Simulation summary

Q: What does PBEsol give for LaCu₂ [P6/mmm] (+0.8% [0001] uniaxial strain)?
A: The resistivity ρ at 300 K is 17.7 μΩ cm.

Q: What does GW (G0W0 from PBEsol) give for ZnTe (under biaxial strain of +1% in the (111) plane)?
A: The computed minimum direct energy gap is 2.080 eV.
In experiments on unstrained ZnTe (F-43m), the band gap is 2.26 eV.

Task: estimate the CHGNet 0.3.0 (machine-learned potential) result for wurtzite CdSe.
Answer: atomic volume 29.9 Å3/atom
As measured, CdSe (P63mc) has a volume of 28.05 Å³/atom (diffraction).

Q: What does PBE give for NiAs-type TiAs (remark: doubtful)?
A: The mean carrier speed at the Fermi energy is 2.730 10⁵ m/s.

Task: estimate the PET-MAD-S 1.6 (machine-learned potential) result for HgZnP [F4̄3m].
Answer: formation energy per atom 0.31 eV/atom

Q: What does PBE give for Si (remark: doubtful: it includes the strain energy of another functional's geometry)?
A: The relative energy ΔE vs. the lonsdaleite-type polymorph is -10.70 meV/atom.

Q: What does PBE give for HgZn₂SSe₂ [I4̄m2]?
A: The softest optical mode frequency at q = 0 (negative if unstable) is 29.87 cm⁻¹.

Task: estimate the PBEsol result for cristobalite-type BAsO₄ (under 5 GPa).
Answer: a 4.329 Å, c-axis lattice parameter 6.787 Å, theoretical density 3.910 g/cm^3, average nearest-neighbor distance ⟨d_NN⟩ 1.506 Å, shortest bond length from As to its first coordination sphere 1.709 Å and maximum first-shell As–neighbour separation r_max 1.709 Å
Experimentally, BAsO4 (I-4) at ambient pressure has a density of 3.64 g/cm³. Experimentally, BAsO4 (tetragonal, I-4) at ambient pressure has a = 4.467, c = 6.79 Å.

Q: What does MS2 give for antifluorite Rb2S [Fm-3m] (+1.6% biaxial strain in the (001) plane) (remark: doubtful)?
A: The hole effective mass (harmonic mean over directions) is 3.282 m₀.

Task: estimate the MACE-MPA-0 (machine-learned potential) result for zinc-blende ZnS [F4̄3m] (uniaxial [110] strain of +2%, laterally clamped).
Answer: elastic strain energy 3.008 meV/atom and uniaxial stress σ (positive in tension) 2.344 GPa

Q: What does PBEsol give for InP (-0.75% [001] uniaxial strain)?
A: The softest optical mode frequency at q = 0 (negative if unstable) is 295.3 cm⁻¹, the κ_l,avg (300 K) is 62.91 W/(m K), the lattice contribution to the thermal conductivity normal to the c axis at 300 K is 62.83 W/(m K), the lattice contribution to the c-axis thermal conductivity at 300 K is 63.09 W/(m K) and the isotropic average of the lattice thermal conductivity tensor at 300 K in the absence of isotopic disorder is 63.56 W/(m K).
When InP (F-43m) is measured, the thermal conductivity is 0.68 W/(cm K) (300 K, n-type). When unstrained InP (cubic, F-43m) is measured, the thermal conductivity is 68 W/(m K) (300 K). When unstrained InP (zincblende, F-43m) is measured, the thermal conductivity is 70 W/(m K) (300 K).

Q: What does PBEsol give for chalcopyrite CuAlS₂?
A: The formation energy per atom is -0.84 eV/atom.

Task: estimate the PBEsol result for AgMo₃ [P4/mmm].
Answer: bulk modulus 209 GPa

Task: estimate the vdW-DF-cx result for Ti₂TaRu₃ [P4/mmm] (remark: doubtful).
Answer: N(E) within ~0.2 eV of E_F 0.533 states/eV per atom

Q: What does PBEsol give for PbCl2 [Fm-3m] (on the lattice of BaCl2)?
A: The average nearest-neighbor distance ⟨d_NN⟩ is 3.137 Å and the average Pb-site bond length (8 nearest neighbors) is 3.137 Å.

Q: What does PBEsol give for Ti [P6/mmm] (under 8 GPa)?
A: The product of resistivity and electron mean free path in the ab plane is 11.41 10⁻¹⁶ Ω m² and the bulk resistivity × MFP, c direction is 12.63 10⁻¹⁶ Ω m².

Q: What does PBE give for ScInN2 [P3m1] (+1.2% biaxial strain in the (0001) plane)?
A: The computed band gap is 1.31 eV.

Task: estimate the PBEsol result for NbCu [I4₁/amd].
Answer: N(E) within ~0.2 eV of E_F 1.096 states/eV per atom, mean carrier speed at the Fermi energy 2.859 10⁵ m/s, ħω_p (directional average) 4.897 eV, in-plane Drude plasma frequency 4.117 eV, c-axis Drude plasma frequency 6.168 eV and ⟨ρλ⟩ (orientational average) 8.045 10⁻¹⁶ Ω m²

Task: estimate the revPBE result for hcp Hf (+1.5% [0001]/[112̄0] shear strain).
Answer: N(E) within ~0.2 eV of E_F 0.783 states/eV per atom, mean carrier speed at the Fermi energy 4.019 10⁵ m/s, ħω_p (directional average) 4.114 eV, ⟨ρλ⟩ (orientational average) 14.12 10⁻¹⁶ Ω m², elastic strain energy 0.924 meV/atom and shearing stress 0.851 GPa

Task: estimate the LDA result for AuCu3-type YIn₃.
Answer: N(E) within ~0.2 eV of E_F 0.465 states/eV per atom

Q: What does PET-MAD-S 1.6 (machine-learned potential) give for ZrWN [P4/nmm]?
A: The VRH shear modulus G is 70.98 GPa, the E_VRH is 187.9 GPa, the single-crystal elastic constant C11 is 293.3 GPa, the single-crystal elastic constant C12 is 195.6 GPa, the single-crystal elastic constant C13 is 109.2 GPa and the single-crystal elastic constant C33 is 229.7 GPa.

Q: What does revPBE give for NbIr₃ [Pm3̄m]?
A: The bulk modulus is 311 GPa.

Q: What does HSEsol give for wurtzite InN [P63mc] (at 4.5 GPa)?
A: The computed band gap is 0.80 eV.
Experiment gives InN (P63mc) at ambient pressure a band gap of 0.7 eV (approximate).

Q: What does PBE0 give for marcasite FeS2 [Pnnm] (at 15 GPa)?
A: The computed minimum direct energy gap is 3.467 eV.